Computed values

[PBEsol] Rb4AuI2Cl (space group P2/m) (remark: without LO-TO splitting): highest-frequency Γ mode without LO–TO splitting = 98 cm-1
[HSE06] ZrV2O4 (space group Imma), lattice parameters set to TiV2O4 values (remark: without LO-TO splitting): highest-frequency Γ mode without LO–TO splitting = 806 cm-1
[HSE12] MgPtSi (space group F-43m) (remark: without LO-TO splitting): highest-frequency Γ mode without LO–TO splitting = 308 cm-1
[r2SCAN+D3(BJ)-ATM] BeZn2S3 (space group Imm2), at a pressure of 3 GPa (remark: without LO-TO splitting): highest-frequency Γ mode without LO–TO splitting = 569 cm-1
[r2SCAN] RbScSbH (space group P3m1) (remark: without LO-TO splitting): highest-frequency Γ mode without LO–TO splitting = 1338 cm-1
[PBEsol] ordered HgS0.6Se0.4 (space group R3m) (remark: without LO-TO splitting): highest-frequency Γ mode without LO–TO splitting = 273 cm-1
[LDA] alpha-silver gallium oxide (space group R-3m) (remark: without LO-TO splitting): highest-frequency Γ mode without LO–TO splitting = 679 cm-1 [experimental value: highest zone-centre phonon = 674 cm⁻¹ (3-layer polytype, powder, Raman)]
[EAM (force field)] MgZr3 (space group I4/mmm), (001)-plane biaxial strain: +1.5% (remark: without LO-TO splitting): highest-frequency Γ mode without LO–TO splitting = 301 cm-1
[r2SCAN] Nb9Fe2Ru (space group C2/m), +2% biaxial strain in the (001) plane (remark: without LO-TO splitting): highest-frequency Γ mode without LO–TO splitting = 262 cm-1
[MACE-MPA-0 (machine-learned potential)] molybdenum diphosphide (space group C2/m) (remark: without LO-TO splitting): highest-frequency Γ mode without LO–TO splitting = 332 cm-1
[HISS] RbCu2VS4 (space group Ama2), under +6.75% shear between [100] and [010] (remark: without LO-TO splitting): highest-frequency Γ mode without LO–TO splitting = 511 cm-1
[PBEsol] ScInCdSe3 (space group Cmcm) (remark: without LO-TO splitting): highest-frequency Γ mode without LO–TO splitting = 244 cm-1